## Pb15SrSe16 [Im-3m, #229]
r2SCAN+rVV10 results
modulus of elasticity in shear: 30 GPa
tensile modulus: 76 GPa

## Al2GaN3 [Cmc2_1, #36]
DFT-r2SCAN results
B_0: 206 GPa

## LuBi17In6O36 [P1], (110) surface
DFT-r2SCAN results
surface energy per unit area: 0.40 J/m²

## Al11Mg17Si [Cm, #8], (11-1)-oriented surface
DFT-r2SCAN results
non-dissociative NH3 adsorption energy with the r2SCAN functional: -0.97 eV

## vanadium oxyphosphate (VO(PO4)) [P4/nmm, #129], (001)-oriented surface
the study of adsorption in HSE06+D4 (starting from r2SCAN's structures) results
energy of adsorption of CO from the D4-corrected HSE06 hybrid functional: -0.30 eV

## Zn2BaO3 [Cmc2_1, #36]
DFT-r2SCAN results
mean atomic volume: 14.9 A^3/atom

## Mn3O4 [I41/amd]
a learned potential, on slabs that it relaxed and DFT didn't results
average surface energy of the equilibrium crystal shape from slabs relaxed with a machine-learned potential rather than DFT: 1.29 J/m²
surface area share of the dominant form in the equilibrium morphology (slabs relaxed by ML potential, not DFT): 29 %
Wulff shape flatness (MLIP-relaxed slabs, no DFT relaxation): 1.234
elongation of the Wulff construction from slabs optimized with a machine learning interatomic potential but not with DFT: 1
sphericity of the equilibrium crystal shape from slabs relaxed with a machine-learning potential rather than DFT: 0.94

## ZnCu2Pt [P4/mmm, #123]
DFT-r2SCAN results
B_0: 181 GPa

## Zn24Ga23AlO24N24 [Cm]
DFT-HSE06 results
theoretical energy gap including spin-orbit interaction: 1.82 eV

## tantalum(IV) sulfide (TaS2) [P-6m2, #187]
rev-vdW-DF2 results
magnetic moment: 0.00 Bohr magnetons per atom

## ZnCd3Se4 [I-42m, #121]
r2SCAN+rVV10, without spin-orbit coupling, at 300 K results
m*_DOS,e: 0.10 m₀
DOS effective mass m_d* for holes: 1.74 m₀

## AlGa2InO6 [P2_1/m, #11]
DFT-r2SCAN results
ε(0): 10.4

## antimony(III) telluride (Sb2Te3) [Pnma, #62]
HSE06+D3 results
theoretical bandgap: 0.63 eV
experiment: Sb2Te3 (R-3m): band gap 0.28 eV

## TaTi2C2 [C2/c, #15]
DFT-PBEsol results
mean atomic volume: 12.2 A^3/atom

## Na3W2N5 [I41], (101) surface
DFT-r2SCAN results
remark: may be polar
surface energy per unit area: 1.08 J/m²

## Ni2Fe7 [P-3m1, #164], B at an interstitial site
DFT-r2SCAN results
binding energy (BE) of one additional B atom: -1.29 eV
relaxation volume of one B interstitial: 8.2 Å3
Δμ_tot of the cell upon incorporation of a single B atom: -1.43 Bohr magnetons